Simulation summary

PET-OMat-S (machine-learned potential) gives sulphur trioxide (space group No. 182) a volume of 7.7 Å^3/atom. Experimentally, SO3 (Pna21) has a volume of 14.49 Å³/atom (diffraction).
HSE gives Ba5Sb4O15 (space group No. 164) a computed VBM–CBM gap of 0.94 eV.
r²SCAN predicts that BaAg2SiSe4 (space group No. 23) (remark: without LO-TO splitting) has a highest-frequency Γ mode without LO–TO splitting of 411 cm^-1.
r²SCAN predicts that Ti3NbNi2 (space group Fmm2) has a formation energy from the elements of -0.27 eV atom⁻¹.
GGA-PBEsol predicts that InN (space group F-43m) (+1.6% biaxial strain in the (001) plane, other dimensions held) has a lowest zone-center optical phonon frequency (negative if imaginary) of 424.6 cm^-1.
HSE gives hexagonal magnesium boron nitride (-1% equibiaxial strain in (0001)) a volume of 12.2 Å^3/atom. When unstrained Mg3BN3 (P63/mmc) is measured, the volume is 12.46 Å³/atom (diffraction).
GGA-PBEsol predicts that Sr2PtH4 (space group No. 139) has a volume of 14.1 Å^3/atom.
rVV10 gives Ge2Bi2S5 (space group No. 164) a formation energy from the elements of -0.44 eV atom⁻¹.
PBEsol+DMFT predicts that TiFeNiAl (space group No. 216) has a largest long-lived d-shell local moment in the paramagnetic state of 0.505 μ_B, an instantaneous d-shell moment (maximum over sites) of 1.722 μ_B and a quasi-particle mass in units of the bare band mass of 1.606.
GGA-PBEsol gives GaIn3As4 (space group No. 164) (under +3% shear between [1-100] and [0001]) a computed VBM–CBM gap of 0.00 eV. Experimentally, unstrained GaIn3As4 (alloy, F-43m) has a band gap of 0.57 eV (13 K, photoluminescence).
r2SCAN+rVV10 gives RuRhAl (space group No. 63) a formation energy from the elements of -0.25 eV atom⁻¹.
r2SCAN+SOC gives C3Si4Ge7 (space group No. 160) (remark: doubtful: it includes the strain energy of another functional's geometry) a formation energy from the elements of 0.46 eV atom⁻¹.
MS2 predicts that SrPdP (space group No. 109) (-0.5% axial strain in the [100] direction) has a computed VBM–CBM gap of 0.00 eV.
MS-PBEl gives Mg2PbSe4 (space group No. 121) a volume of 30.8 Å^3/atom.
r²SCAN gives WMo4 (space group No. 12) (remark: without LO-TO splitting) a highest-frequency Γ mode without LO–TO splitting of 251 cm^-1.
LDA (VWN) gives scandium monogermanide (space group No. 63) a density of electronic states g(E) within roughly 0.2 eV on either side of the Fermi level of 0.528 states/eV per atom and an average Fermi velocity of 4.286 10⁵ m/s.